According to DFT (LDA), MgBi$_{2}$F$_{12}$ in P-1 (remark: doubtful: it includes the strain energy of another functional's geometry) has an energy of formation of -2.4 eV per atom.

According to PET-OMat-S (machine-learned potential), Zr$_{2}$ZnN in R-3m has a volume of 16 Å³ per atom.

According to DFT-PBEsol, SrCaAuSb in F-43m has a theoretical band gap of 0.4 eV.

According to MS2, ordered GaSe$_{0.5}$S$_{0.5}$ in C2/m (remark: doubtful: it includes the strain energy of another functional's geometry) has an energy of formation of -0.6 eV per atom.

According to BEEF-vdW, InAlPAs in Pmm2 (-3.6% biaxial strain in the (010) plane, other dimensions held) has an energy relative to the unstrained cell of 33.02 meV/atom and a mean in-plane stress, positive in tension of -6.304 GPa.

At the SevenNet-0 (machine-learned potential) level, Y$_{2}$BiSbTe$_{6}$ in Pm shows a bulk modulus of 37 GPa.

When CaAlSi (P-6m2) is measured, the band gap is 0 eV (a metal, no gap). According to DFT-PBEsol, CaAlSi in Cmcm has a theoretical band gap of 0.0 eV.

At the r²SCAN+D3(BJ) level, Na3LiB2F10 in C2/m (remark: doubtful: it includes the strain energy of another functional's geometry) shows an energy of formation of -3.1 eV per atom.

According to r²SCAN+rVV10, CaPtN in P42/mmc has a resistivity times mean free path, ρλ (along c) of 296.0 10⁻¹⁶ Ω m².

According to DFT-r2SCAN, TaVPt6 in Cmmm has a density of states within about 0.4 eV of the Fermi level of 0.627 states/eV per atom, a spin polarisation near the Fermi level of 27.13 %, a highest zone-centre vibration of the computed cell of 195.8 cm⁻¹, a largest spin moment on one atom of 1.519 μB and an energy of mixing from VPt3 and TaPt3 in the I4/mmm structure of -1.011 meV/atom.

According to DFT-r2SCAN, HgGeF$_{6}$ in R-3 has a lowest optical phonon at the zone centre (negative if imaginary) of 100.5 cm⁻¹.

According to DFT-HSE06, Na$_{2}$ZrF$_{6}$ in P-62m has a theoretical smallest direct gap of 9.141 eV.